r²SCAN gives ordered Hf0.5Ti0.5Al (space group P4/mmm, #123) (remark: without LO-TO splitting) a highest Γ-point phonon frequency of 317 cm⁻¹. BEEF-vdW gives ordered ScAsS0.5Te2.5 (space group R3m, #160) a cell volume per atom of 28.9 Å³ per atom. DFT-LDA gives AuInAg (space group R-3m, #166) (remark: doubtful: it includes the strain energy of another functional's geometry) a heat of formation of -0.05 eV per atom. r²SCAN gives Rb2AuBi (space group Cmcm, #63) a cell parameter a of 11.25 angstrom, a cell parameter along the b axis of 7.949 angstrom, a lattice constant c of 7.120 angstrom, a crystal density of 6.020 g/cm3 and a mean nearest-neighbour distance of 3.166 angstrom. HSE predicts that V4Ir (space group C2/m, #12) has a heat of formation of -0.43 eV per atom. HISS gives vanadium aluminium carbide MAX phase (space group P6_3/mmc, #194) (-1.5% biaxial strain in the (11-20) plane) a cell volume per atom of 11.2 Å³ per atom. SG4 predicts that InAlPBi (space group P-4m2, #115) has a Voigt–Reuss–Hill shear modulus of 20.54 GPa, a Young's modulus (Voigt–Reuss–Hill average) of 54.67 GPa, a C11 of 82.78 GPa, a C12 of 36.42 GPa, a C13 of 43.09 GPa and a C33 of 74.57 GPa. r2SCAN+D3(BJ) gives CuIrSiS4 (space group Imma) a heat of formation of -0.74 eV per atom. HISS gives ScV3O4Br4 (space group Fmm2, #42) a largest local magnetic moment (spin contribution) of 1.673 μB. DFT-LDA predicts that NiO (space group R-3m) (-2.25% uniaxial strain along [11-20]) has a cell volume per atom of 8.4 Å³ per atom. When unstrained NiO (Fm-3m) is measured, the volume is 9.08 Å³/atom (diffraction). r²SCAN predicts that Ba2IrO6 (space group Fm-3m) has a cell parameter a of 8.172 angstrom, a crystal density of 6.851 g/cm3 and a mean nearest-neighbour distance of 2.104 angstrom. SCAN predicts that MgRuO4 (space group Pnc2, #30) (+1.6% biaxial strain in the (001) plane, other dimensions held) has a mean density of states in a window of roughly ±0.4 eV centred on E_F of 0.643 states/eV per atom. AM05 gives CaLaCoCu (space group Amm2) a cell volume per atom of 21.8 Å³ per atom. optB88-vdW predicts that La6As2SbBi3 (space group C2/m, #12) has a mean density of states in a window of roughly ±0.4 eV centred on E_F of 0.214 states/eV per atom. HSE gives ScZrTaO6 (space group P4_2nm, #102) a computed energy gap of 4.96 eV. PET-OMat-S+D3(BJ) (machine-learned potential) gives ordered Al1.5Ga0.5S3 (space group P1, #1) a B_0 of 39 GPa. MACE-MPA-0 (machine-learned potential) gives Nb3HfCN3 (space group P4mm, #99) a B_0 of 304 GPa. HSE12s gives BaSrMnTeO6 (space group F-43m) (remark: not the ground state) a B_0 of 137 GPa. r2SCAN+rVV10 predicts that CaMgTl2I6 (space group Pm, #6) has a directional harmonic mean hole mass ⟨1/m_h*⟩⁻¹ of 0.641 mₑ, a maximum zone-centre vibrational frequency of the computational cell of 215.7 cm⁻¹ and a mixing energy relative to CaTlI3 and MgTlI3 in the P21/m structure of 5.816 meV atom⁻¹. r²SCAN predicts that Cd3ZnS3Te (space group P3m1) (+3% biaxial strain in the (0001) plane, other dimensions held) has a frequency of the lowest Γ-point optical mode (negative values denote imaginary frequencies) of 28.06 cm⁻¹. vdW-DF3-opt2 gives YScAg2 (space group Fm-3m, #225) a frequency of the lowest Γ-point optical mode (negative values denote imaginary frequencies) of 70.87 cm⁻¹. SevenNet-0 (machine-learned potential) predicts that CsRbLa2O4 (space group P-6m2) (remark: without LO-TO splitting) has a highest Γ-point phonon frequency of 381 cm⁻¹. HSE predicts that In2SiGeO7 (space group P2_1, #4) has a heat of formation of -2.01 eV per atom. SG4 gives FrK2F3 (space group P-3m1) (-1.2% uniaxial strain along [0001]) (remark: without LO-TO splitting) a highest Γ-point phonon frequency of 262 cm⁻¹.